Computed values

Formula	Space group	Functional	Remark	Result	measured
orthorhombic AlPd₃Ba₃	No. 63	r2SCAN	-	atomic volume 28.3 Å³/atom	-
orthorhombic Al₅Ga₃La₂	No. 72	r2SCAN	-	ε2 at 0.5 eV excluding the intraband (Drude) term 60; ε2 at 0.75 eV excluding the intraband (Drude) term 53; ε2 at 1 eV excluding the intraband (Drude) term 51; ε2 at 1.25 eV excluding the intraband (Drude) term 39; ε2 at 1.5 eV excluding the intraband (Drude) term 31; ε2 at 2 eV excluding the intraband (Drude) term 26	-
perovskite ScHoO₃	-	HSE06	4f levels left out	calculated bandgap 6.39 eV	ScHoO3 (Pnma): band gap = 5.95 eV (film, ellipsometry)
cubic BaF2	Fm-3m	r2SCAN	-	density of states effective mass for electrons 0.51 m0; effective density of states at the conduction band edge at 300 K 9.1e+18 cm⁻³; energy offset of the second conduction band from the first 2.43 eV; hole mass 4.7 m0; mdh* 25 m0; hole effective density of states (Nv) at 300 K 3.1e+21 cm⁻³	-
hexagonal InZn₃Au₅	No. 193	r2SCAN	-	average Bader charge of Au -0.50 e; average Bader charge of Zn 0.62 e; average Bader charge of In 0.65 e	-
trigonal GaZn₂Y₃	No. 164	r2SCAN	-	Y–Zn nearest-neighbor distance 3.01 Å; Y–Ga nearest-neighbor distance 3.09 Å	-
trigonal Re₂NaCsO₈	No. 164	r2SCAN	-	energy separation ΔE to the next valence band 0.05 eV	-
tetragonal Mg₂AgCs₂F₇	No. 139	r2SCAN	-	average Bader charge of Cs 0.90 e; average Bader charge of Ag 0.81 e; average Bader charge of Mg 1.79 e; average Bader charge of F -0.88 e	-